In experiments on MgNaF3 (Pnma), the volume is 11.15 Å³/atom (25 K, diffraction). At the PBEsol level, CaIrO3-type MgNaF3 shows an average volume per atom of 11.0 Å^3/atom.
At the MACE-MPA-0 (machine-learned potential) level, Co2NiGe6 (P-3m1) (at 3 GPa) shows an average volume per atom of 15.0 Å^3/atom.
According to PET-OMat-S (machine-learned potential), lithium cerium arsenide (Li2CeAs2) (P-3m1) has an average volume per atom of 21.7 Å^3/atom.
At the PBE level, hexagonal AlPdY shows an average volume per atom of 20.1 Å^3/atom.
According to EAM (force field), the Ta-W compound TaW2 (Fmmm) has an average volume per atom of 16.4 Å^3/atom.
At the MACE-MPA-0 (machine-learned potential) level, the Ti-W-Nb-Co compound TiW2NbCo8 (R3m) shows an average volume per atom of 12.4 Å^3/atom.
Experiment gives LaAs2 (Cc) a volume of 24.90 Å³/atom (295 K, diffraction). According to PBE+D3(BJ), lanthanum arsenide (LaAs2) (Cmce) has an average volume per atom of 24.5 Å^3/atom.
According to MACE-MPA-0 (machine-learned potential), mercury iron sulfide (HgFe2S4) (Fd-3m) has an average volume per atom of 17.7 Å^3/atom.
At the GFN1-xTB (tight binding) level, PbSiGe6 (Amm2) (uniaxial [010] strain of +1.6%) shows an average volume per atom of 26.2 Å^3/atom.
According to PBEsol, TiV4C3 (P63/mmc) (at 5 GPa) has an average volume per atom of 10.3 Å^3/atom.
As measured, Ti6BSi2 (P-62m) has a volume of 14.86 Å³/atom (diffraction). According to PBE, Ti6BSi2 (P-62m) has an average volume per atom of 14.7 Å^3/atom.
At the PBEsol level, Zn2MgS2Se (Imm2) shows an average volume per atom of 21.3 Å^3/atom.